Simulation summary

r²SCAN run on FrLiPbO3 in No. 11 finished: francium electric field gradient (Vzz) = -25.3 ×10²¹ V/m², quadrupole asymmetry parameter for francium = 0.09, lithium electric field gradient (Vzz) = -0.114 ×10²¹ V/m², quadrupole asymmetry parameter for lithium = 0.92, magnitude of the Li quadrupole coupling constant = 0.111 MHz, position of the highest-frequency peak in the lithium NQR spectrum = 0.063 MHz
r²SCAN run on NiPt2 in Cmcm finished: nickel electric field gradient (Vzz) = 5.03 ×10²¹ V/m², quadrupole asymmetry parameter for nickel = 0.59, magnitude of the Ni quadrupole coupling constant = 19.7 MHz, position of the highest-frequency peak in the nickel NQR spectrum = 10.4 MHz
r²SCAN run on A15 Nb3Pt in Pm-3n finished: niobium electric field gradient (Vzz) = 7.77 ×10²¹ V/m², quadrupole asymmetry parameter for niobium = 0.00, magnitude of the Nb quadrupole coupling constant = 60.2 MHz, position of the highest-frequency peak in the niobium NQR spectrum = 10.0 MHz, platinum electric field gradient (Vzz) = 0.00 ×10²¹ V/m²
r²SCAN+rVV10 run on NaAuBr4·2H2O in No. 62 finished: sodium electric field gradient (Vzz) = 1.18 ×10²¹ V/m², quadrupole asymmetry parameter for sodium = 0.10, magnitude of the Na quadrupole coupling constant = 2.96 MHz, position of the highest-frequency peak in the sodium NQR spectrum = 1.48 MHz, oxygen electric field gradient (Vzz) = -14.8 ×10²¹ V/m², quadrupole asymmetry parameter for oxygen = 0.79
r²SCAN run on Pb3Zn3V2PoO14 in No. 150 finished: vanadium electric field gradient (Vzz) = -1.92 ×10²¹ V/m², quadrupole asymmetry parameter for vanadium = 0.00, magnitude of the V quadrupole coupling constant = 2.41 MHz, position of the highest-frequency peak in the vanadium NQR spectrum = 0.517 MHz, polonium electric field gradient (Vzz) = 1.18 ×10²¹ V/m², quadrupole asymmetry parameter for polonium = 0.00
r²SCAN run on LaY5Mg4 in P4/mmm finished: lanthanum electric field gradient (Vzz) = -6.01 ×10²¹ V/m², quadrupole asymmetry parameter for lanthanum = 0.00, magnitude of the La quadrupole coupling constant = 29.9 MHz, position of the highest-frequency peak in the lanthanum NQR spectrum = 6.41 MHz
r²SCAN run on Rb3KTl2F6 in No. 12 finished: potassium electric field gradient (Vzz) = 0.34 ×10²¹ V/m², quadrupole asymmetry parameter for potassium = 0.36, magnitude of the K quadrupole coupling constant = 0.489 MHz, position of the highest-frequency peak in the potassium NQR spectrum = 0.250 MHz, thallium electric field gradient (Vzz) = 2.20 ×10²¹ V/m², quadrupole asymmetry parameter for thallium = 0.01
r²SCAN run on Rb2Bi(ClO4)5 in No. 2 finished: bismuth electric field gradient (Vzz) = -22.1 ×10²¹ V/m², quadrupole asymmetry parameter for bismuth = 0.86, magnitude of the Bi quadrupole coupling constant = 225 MHz, position of the highest-frequency peak in the bismuth NQR spectrum = 35.2 MHz
r²SCAN+rVV10 run on Te-I finished: tellurium electric field gradient (Vzz) = -60.0 ×10²¹ V/m², quadrupole asymmetry parameter for tellurium = 0.34; vs experiment: field gradient asymmetry = 0.64 (for Te, at 4.2 K, by Mössbauer spectroscopy, on a single crystal)
r²SCAN+rVV10 run on K2CdBr4 in No. 4 finished: cadmium electric field gradient (Vzz) = 4.53 ×10²¹ V/m², quadrupole asymmetry parameter for cadmium = 0.77
r²SCAN run on MgInTiS4 in Imma finished: magnesium electric field gradient (Vzz) = 0.34 ×10²¹ V/m², quadrupole asymmetry parameter for magnesium = 0.50, magnitude of the Mg quadrupole coupling constant = 1.63 MHz, position of the highest-frequency peak in the magnesium NQR spectrum = 0.468 MHz, indium electric field gradient (Vzz) = 4.11 ×10²¹ V/m², quadrupole asymmetry parameter for indium = 0.39
r²SCAN run on α-Sn2P2O7 in No. 14 finished: tin electric field gradient (Vzz) = -20.9 ×10²¹ V/m², quadrupole asymmetry parameter for tin = 0.12, phosphorus electric field gradient (Vzz) = 6.11 ×10²¹ V/m², quadrupole asymmetry parameter for phosphorus = 0.19
r²SCAN run on Ag7Zn5In in No. 44 finished: indium electric field gradient (Vzz) = 4.96 ×10²¹ V/m², quadrupole asymmetry parameter for indium = 0.55, magnitude of the In quadrupole coupling constant = 92.6 MHz, position of the highest-frequency peak in the indium NQR spectrum = 15.0 MHz
r²SCAN run on Bi2PdAuO6 in No. 14 finished: bismuth electric field gradient (Vzz) = -19.1 ×10²¹ V/m², quadrupole asymmetry parameter for bismuth = 0.68, magnitude of the Bi quadrupole coupling constant = 195 MHz, position of the highest-frequency peak in the bismuth NQR spectrum = 31.2 MHz
r²SCAN run on LaScNi2Al4 in No. 38 finished: lanthanum electric field gradient (Vzz) = 7.81 ×10²¹ V/m², quadrupole asymmetry parameter for lanthanum = 0.20, magnitude of the La quadrupole coupling constant = 38.9 MHz, position of the highest-frequency peak in the lanthanum NQR spectrum = 8.30 MHz, scandium electric field gradient (Vzz) = -4.03 ×10²¹ V/m², quadrupole asymmetry parameter for scandium = 0.51
r²SCAN run on Y2Rh3Ir in No. 166 finished: yttrium electric field gradient (Vzz) = 0.56 ×10²¹ V/m², quadrupole asymmetry parameter for yttrium = 0.00, rhodium electric field gradient (Vzz) = -6.93 ×10²¹ V/m², quadrupole asymmetry parameter for rhodium = 0.09
r²SCAN run on ZrTi6Mo2 in P-3m1 finished: zirconium electric field gradient (Vzz) = -10.0 ×10²¹ V/m², quadrupole asymmetry parameter for zirconium = 0.00, magnitude of the Zr quadrupole coupling constant = 42.6 MHz, position of the highest-frequency peak in the zirconium NQR spectrum = 12.8 MHz, molybdenum electric field gradient (Vzz) = 10.9 ×10²¹ V/m², quadrupole asymmetry parameter for molybdenum = 0.00
r²SCAN+rVV10 run on KTl2I3 in No. 71 finished: potassium electric field gradient (Vzz) = -0.034 ×10²¹ V/m², quadrupole asymmetry parameter for potassium = 0.25, magnitude of the K quadrupole coupling constant = 0.050 MHz, position of the highest-frequency peak in the potassium NQR spectrum = 0.025 MHz, thallium electric field gradient (Vzz) = -0.93 ×10²¹ V/m², quadrupole asymmetry parameter for thallium = 0.22
r²SCAN run on RbKAgF6 in No. 8 finished: rubidium electric field gradient (Vzz) = -0.66 ×10²¹ V/m², quadrupole asymmetry parameter for rubidium = 0.60, magnitude of the Rb quadrupole coupling constant = 2.12 MHz, position of the highest-frequency peak in the rubidium NQR spectrum = 1.12 MHz, potassium electric field gradient (Vzz) = 0.33 ×10²¹ V/m², quadrupole asymmetry parameter for potassium = 0.37
r²SCAN+rVV10 run on K2TeI4Cl2 in No. 12 finished: potassium electric field gradient (Vzz) = -1.05 ×10²¹ V/m², quadrupole asymmetry parameter for potassium = 0.12, magnitude of the K quadrupole coupling constant = 1.53 MHz, position of the highest-frequency peak in the potassium NQR spectrum = 0.766 MHz, tellurium electric field gradient (Vzz) = 22.0 ×10²¹ V/m², quadrupole asymmetry parameter for tellurium = 0.01
r²SCAN+rVV10 run on Pt2Te in No. 63 finished: tellurium electric field gradient (Vzz) = -13.7 ×10²¹ V/m², quadrupole asymmetry parameter for tellurium = 0.33
r²SCAN+rVV10 run on ReCl3 in No. 166 finished: rhenium electric field gradient (Vzz) = -14.3 ×10²¹ V/m², quadrupole asymmetry parameter for rhenium = 0.52, magnitude of the Re quadrupole coupling constant = 672 MHz, position of the highest-frequency peak in the rhenium NQR spectrum = 193 MHz
r²SCAN run on Rb4CoH6 in Im-3m finished: rubidium electric field gradient (Vzz) = -15.2 ×10²¹ V/m², quadrupole asymmetry parameter for rubidium = 0.00, magnitude of the Rb quadrupole coupling constant = 49.2 MHz, position of the highest-frequency peak in the rubidium NQR spectrum = 24.6 MHz, cobalt electric field gradient (Vzz) = 0.00 ×10²¹ V/m², hydrogen electric field gradient (Vzz) = 0.93 ×10²¹ V/m²
r²SCAN+U run on Sr2CuRhO5 in Cmc21 finished: copper electric field gradient (Vzz) = 7.62 ×10²¹ V/m², quadrupole asymmetry parameter for copper = 0.89, magnitude of the Cu quadrupole coupling constant = 40.5 MHz, position of the highest-frequency peak in the copper NQR spectrum = 22.8 MHz, rhodium electric field gradient (Vzz) = 10.1 ×10²¹ V/m², quadrupole asymmetry parameter for rhodium = 0.88